| Formula | Space group | Case | measured | Theory | Remark | Result |
|---|---|---|---|---|---|---|
| monoclinic GeSi<sub>2</sub>N<sub>4</sub> | P2<sub>1</sub>/m, No. 11 | +0.8% biaxial strain in the (001) plane | - | PET-MAD-S 1.6 (machine-learned potential) | - | mean atomic volume 11 Å^3/atom |
| BC8 Sn | - | +1% uniaxial strain along [001] | unstrained Sn (white tin (tetragonal), I41/amd): density 7.31 g/cm³ | PBEsol | - | density ρ 6.255 g/cm^3; mean nearest-neighbor separation 2.851 Å; shortest Sn–neighbor distance in the first coordination shell 2.851 Å; maximum first-shell Sn–neighbour separation r<sub>max</sub> 2.857 Å; average strain perpendicular to the loading direction -0.308 % |
| rhombohedral TlBiS<sub>3</sub> | R3c, No. 161 | at 0.5 GPa | - | PBE0 | - | theoretical minimum direct band gap 1.745 eV |
| monoclinic GaAlSc<sub>4</sub>N<sub>6</sub> | C2/m, No. 12 | - | - | PBE | - | directionally averaged hole effective mass (harmonic mean) 0.432 m_e |
| orthorhombic Al<sub>2</sub>GaInSb<sub>4</sub> | Pmm2, No. 25 | at 4 GPa | - | r2SCAN+D4 | - | electron effective mass 0.15 m_e |
| CaCdZnSb2 | P3m1 | +2% biaxial strain in the (0001) plane | - | PBEsol | - | theoretical energy gap 0.0 eV |
| rhombohedral SnHfPb<sub>2</sub>O<sub>6</sub> | R3m, No. 160 | - | - | SevenNet-l3i5 (machine-learned potential) | without LO-TO splitting | highest phonon wavenumber at q = 0 (without LO–TO splitting) 749 cm^-1 |
| orthorhombic CuCoSi<sub>2</sub> | Pmn2<sub>1</sub>, No. 31 | - | - | PBE | - | average DOS within approximately ±0.2 eV of the Fermi level 0.389 states/eV per atom |
| Sn2PbSi | P21/m | on the lattice of Sn2GeSi | - | r2SCAN | without LO-TO splitting | highest phonon wavenumber at q = 0 (without LO–TO splitting) 269 cm^-1 |
| cubic SnCs<sub>4</sub>S<sub>4</sub> | P-43m, No. 215 | +1.5% uniaxial strain along [110] | - | PBE | - | strain energy 0.268 meV atom⁻¹; uniaxial stress σ (positive in tension) 0.166 GPa |
| rhombohedral Al<sub>3</sub>Ga<sub>2</sub>As<sub>5</sub> | R3m, No. 160 | - | - | GFN1-xTB (tight binding) | - | polycrystalline shear modulus in the Voigt-Reuss-Hill approximation 28.77 GPa; isotropic Young's modulus in the Voigt–Reuss–Hill (VRH) scheme 74.87 GPa; C<sub>11</sub> 107.6 GPa; C<sub>12</sub> 43.95 GPa; C<sub>13</sub> 37.42 GPa; C<sub>33</sub> 112.8 GPa |
| Sr2ZrTiO6 | P4/mcc | - | - | HSE06 | - | theoretical energy gap 4.1 eV |
| monoclinic Si<sub>2</sub>GeO<sub>6</sub> | C2, No. 5 | +2.4% biaxial strain in the (001) plane | - | r2SCAN | - | cell length a 8.858 Å; lattice parameter b 5.020 Å; cell parameter along the c axis 5.448 Å; density ρ 3.082 g/cm^3; mean nearest-neighbor separation 1.632 Å; shortest Ge–neighbor distance in the first coordination shell 1.737 Å |
| tetragonal ZnCd<sub>2</sub>Se<sub>3</sub> | I-4m2, No. 119 | +3% biaxial strain in the (001) plane | - | Stillinger-Weber (force field) | - | strain energy 13.76 meV atom⁻¹; half-trace of the in-plane stress tensor (compression negative) 2.738 GPa |
| cubic NbTiCl<sub>6</sub> | Fm-3m, No. 225 | - | - | RPBE | - | heat of formation -1.4 eV/atom |
| monoclinic ZrS<sub>2</sub> | P2<sub>1</sub>/c, No. 14 | - | - | GFN1-xTB (tight binding) | doubtful | electron effective mass 3.21 m_e |
| tetragonal AlAsO<sub>4</sub> | I-4, No. 82 | +0.8% biaxial strain in the (001) plane | - | HSE06@PBE | - | theoretical minimum direct band gap 6.362 eV |
| C40 TaSi<sub>2</sub> | - | - | volume 14.47 Å³/atom (diffraction) | PET-OMat-S (machine-learned potential) | - | mean atomic volume 15 Å^3/atom |
| CoPt2Cu | P-6m2 | - | - | PBEsol | - | heat of formation -0.1 eV/atom |
| tetragonal CrHf<sub>4</sub>N<sub>5</sub> | I4/m, No. 87 | - | - | HSE06 | - | theoretical energy gap 0.0 eV |
| trigonal Cd<sub>2</sub>MgTe<sub>3</sub> | P3m1, No. 156 | +2% biaxial strain in the (0001) plane | - | PBEsol | - | cell length a 4.675 Å; cell parameter along the c axis 11.00 Å; density ρ 5.037 g/cm^3; mean nearest-neighbor separation 2.810 Å; shortest Te–neighbor distance in the first coordination shell 2.791 Å; maximum first-shell Te–neighbour separation r<sub>max</sub> 2.839 Å |
| tetragonal Al<sub>2</sub>CuNi | P4/mmm, No. 123 | +2% biaxial strain in the (001) plane, other dimensions held | - | MACE-MPA-0 (machine-learned potential) | - | strain energy 8.927 meV atom⁻¹; half-trace of the in-plane stress tensor (compression negative) 5.380 GPa |
| rock-salt SnS | - | - | volume 24.39 Å³/atom (diffraction) | PBEsol | - | mean atomic volume 24 Å^3/atom |
| K2Cd3Ga3 | R3m | - | - | PET-MAD-S 1.6 (machine-learned potential) | - | mean atomic volume 25 Å^3/atom |